First-principles data

With GGA-PBE, we obtain for hexagonal Mo₃TiN₄ [P-6m2] an average DOS within approximately ±0.2 eV of the Fermi level of 0.459 states/eV per atom. With GGA-PBE, we obtain for tetragonal NiPtFeMn [P4mm] an average DOS within approximately ±0.2 eV of the Fermi level of 0.710 states/eV per atom, a Fermi-surface average of vF of 3.830 10⁵ m/s, a spin polarization P close to the Fermi level of -38.19 % and a maximum spin magnetic moment on a single atom of 3.351 μ_B. With LDA, we obtain for monoclinic Ni₃PdGe₄ [Pm] (-3% [100] uniaxial strain) an average DOS within approximately ±0.2 eV of the Fermi level of 0.334 states/eV per atom. With r²SCAN, we obtain for Ni3Sb [P63/mmc] an average DOS within approximately ±0.2 eV of the Fermi level of 0.739 states/eV per atom. Calculations on D022 Pd₃Nb ((100)-plane biaxial strain: +0.8%) with GGA-PBE yield an average DOS within approximately ±0.2 eV of the Fermi level of 0.496 states/eV per atom, a Fermi-surface average of vF of 4.421 10⁵ m/s, a strain energy of 1.288 meV/atom and a half-trace of the in-plane stress tensor (compression negative) of 1.706 GPa. With GGA-PBEsol, we obtain for rhombohedral NiCoSi₄ [R-3m] ((0001)-plane biaxial strain: +2%) an average DOS within approximately ±0.2 eV of the Fermi level of 0.196 states/eV per atom and a strain energy of 11.03 meV/atom. Calculations on orthorhombic TiZrSi₂ [Pmn2₁] ((001)-plane biaxial strain: +1%) with LDA yield an average DOS within approximately ±0.2 eV of the Fermi level of 0.292 states/eV per atom. Calculations on rhombohedral Cu₃Pt₂ [R-3m] with GGA-PBE yield an average DOS within approximately ±0.2 eV of the Fermi level of 0.482 states/eV per atom. Calculations on orthorhombic TiHfCo₄Ge₄ [Cmmm] with GGA-PBE yield an average DOS within approximately ±0.2 eV of the Fermi level of 0.684 states/eV per atom, a polycrystalline shear modulus in the Voigt-Reuss-Hill approximation of 65.28 GPa, a Young's modulus E in the Hill approximation of 172.1 GPa, a Poisson's ratio (Hill) of 0.318, an aggregate compressional wave velocity VP of 5.309 km s⁻¹ and an aggregate shear-wave velocity VS of 2.742 km s⁻¹. With revTPSS, we obtain for monoclinic CoRuB₂ [P2₁/m] an average DOS within approximately ±0.2 eV of the Fermi level of 0.849 states/eV per atom. Calculations on hexagonal MnZr₆Te₂ [P-62m] ((10-10)-plane biaxial strain: -3%) with GGA-PBE yield an average DOS within approximately ±0.2 eV of the Fermi level of 0.877 states/eV per atom, a spin polarization P close to the Fermi level of -16.21 %, a maximum spin magnetic moment on a single atom of 0.963 μ_B, a strain energy of 22.00 meV/atom and a half-trace of the in-plane stress tensor (compression negative) of -5.714 GPa. With r2SCAN+rVV10, we obtain for Hf3Se2Te4 [P3m1] an average DOS within approximately ±0.2 eV of the Fermi level of 0.174 states/eV per atom. Calculations on umangite (Cu₃Se₂) (sheared by +4.5% between the [001] and [110] axes) with GGA-PBEsol yield an average DOS within approximately ±0.2 eV of the Fermi level of 0.781 states/eV per atom and a strain energy of 2.264 meV/atom. Calculations on rhombohedral MoTi [R-3m] (at 3 GPa) with GGA-PBE yield an average DOS within approximately ±0.2 eV of the Fermi level of 1.241 states/eV per atom and a Fermi-surface average of vF of 4.168 10⁵ m/s. With GGA-PBE, we obtain for orthorhombic Ti₄CN₃ [Pmmm] an average DOS within approximately ±0.2 eV of the Fermi level of 0.387 states/eV per atom. Calculations on tetragonal Au₅FBr₄ [I4/mmm] with AM05 yield an average DOS within approximately ±0.2 eV of the Fermi level of 0.347 states/eV per atom. Calculations on NbSiC2 [P3m1] with GGA-PBE yield an average DOS within approximately ±0.2 eV of the Fermi level of 0.600 states/eV per atom and a Fermi-surface average of vF of 2.946 10⁵ m/s. With LAK, we obtain for hexagonal MoVN₂ [P6₃/mmc] an average DOS within approximately ±0.2 eV of the Fermi level of 0.270 states/eV per atom. Calculations on GaSn3 [Fm-3m] with TPSS (remark: doubtful) yield an average DOS within approximately ±0.2 eV of the Fermi level of 0.562 states/eV per atom and a Fermi-surface average of vF of 11.27 10⁵ m/s. Calculations on CsCl-type LaAg [Pm-3m] with PBEsol+U yield an average DOS within approximately ±0.2 eV of the Fermi level of 1.078 states/eV per atom and a Fermi-surface average of vF of 4.615 10⁵ m/s. With TPSS, we obtain for hexagonal PbAlO₂ [P6₃/mmc] an average DOS within approximately ±0.2 eV of the Fermi level of 0.255 states/eV per atom. With PW91, we obtain for tetragonal TaHf [P4/mmm] an average DOS within approximately ±0.2 eV of the Fermi level of 1.385 states/eV per atom. Calculations on trigonal hafnium ditelluride [P-3m1] ((0001)-plane biaxial strain: +1.2%) with PBE+D3(BJ) yield an average DOS within approximately ±0.2 eV of the Fermi level of 0.277 states/eV per atom, a Fermi-surface average of vF of 4.742 10⁵ m/s, a strain energy of 2.147 meV/atom and a half-trace of the in-plane stress tensor (compression negative) of 1.003 GPa. With SCAN, we obtain for cubic Al₂CuRh [Fm-3m] an average DOS within approximately ±0.2 eV of the Fermi level of 0.342 states/eV per atom and a Fermi-surface average of vF of 8.736 10⁵ m/s. Calculations on cubic ZnCu [Pm-3m] (lattice parameters set to AuZn values) with GGA-PBE yield an average DOS within approximately ±0.2 eV of the Fermi level of 0.288 states/eV per atom and a Fermi-surface average of vF of 13.10 10⁵ m/s. Calculations on orthorhombic Nb₂AsP [Imm2] ((001)-plane biaxial strain: +1%) with GGA-PBE (remark: doubtful) yield an average DOS within approximately ±0.2 eV of the Fermi level of 0.180 states/eV per atom. With GGA-PBE, we obtain for hexagonal CuTi [P-6m2] an average DOS within approximately ±0.2 eV of the Fermi level of 0.986 states/eV per atom and a Fermi-surface average of vF of 3.053 10⁵ m/s. With AM05, we obtain for bcc silver an average DOS within approximately ±0.2 eV of the Fermi level of 0.291 states/eV per atom and a Fermi-surface average of vF of 13.56 10⁵ m/s. Calculations on rhombohedral AlZnAg₄La₂ [R-3m] with GGA-PBE yield an average DOS within approximately ±0.2 eV of the Fermi level of 0.556 states/eV per atom. With GGA-PBE, we obtain for Co3Ir [Pmm2] an average DOS within approximately ±0.2 eV of the Fermi level of 1.092 states/eV per atom, a spin polarization P close to the Fermi level of -22.66 % and a maximum spin magnetic moment on a single atom of 1.841 μ_B. Calculations on bcc iron [Im-3m] with GGA-PBEsol yield an average DOS within approximately ±0.2 eV of the Fermi level of 0.964 states/eV per atom, a Fermi-surface average of vF of 3.973 10⁵ m/s, a spin polarization P close to the Fermi level of 46.92 % and a maximum spin magnetic moment on a single atom of 2.225 μ_B. In experiments on it, the ordered moment is 2.2 μB (for Fe, neutron scattering). With GGA-PBEsol, we obtain for cubic indium suboxide [Pn-3m] an average DOS within approximately ±0.2 eV of the Fermi level of 0.506 states/eV per atom, a C11 of 68.72 GPa, a C12 of 45.27 GPa and a C44 of -13.74 GPa.